Computed values

Experimentally, MgZnO2 (alloy, P63mc) has a band gap of 4.5 eV (film). According to DFT-HSE06, MgZnO₂ (space group P3m1) (+2% biaxial strain in the (0001) plane, other dimensions held) has a calculated bandgap energy of 3.26 eV.